Calculated properties

With mBEEF, we obtain for KCuPS4 (I-4) a maximum atom-resolved spin moment of 0.374 μB.

Calculations on TiMnO3-II (under 2.5 GPa) with PBEsol yield a maximum atom-resolved spin moment of 4.039 μB. Experiment gives TiMnO3 (R3c) at ambient pressure an ordered moment of 3.9 μB (for Mn, at 2 K, by neutron diffraction).

Calculations on MnBeZn2S4 (I-42m) with r2SCAN yield a maximum atom-resolved spin moment of 4.364 μB and a median of the energy distribution of optical transitions of 6.956 eV.

Calculations on KCeRu2O6 (P4/mmm) with PBEsol (remark: doubtful) yield a maximum atom-resolved spin moment of 0.369 μB.